With r2SCAN, we obtain for RhCuAg4 (Pmmm) a V/N of 16 Å3/atom.
Calculations on Cd5S2Se3 (Imm2) with Stillinger-Weber (force field) yield a V/N of 27 Å3/atom.
Calculations on rhombohedral Bi2Se3 (R-3m) with LDA yield a V/N of 27 Å3/atom. In experiments on Bi2Se3 (R-3m), the volume is 28.38 Å³/atom (diffraction).
With PBEsol, we obtain for DyCu₄In (F4̄3m) a V/N of 15 Å3/atom.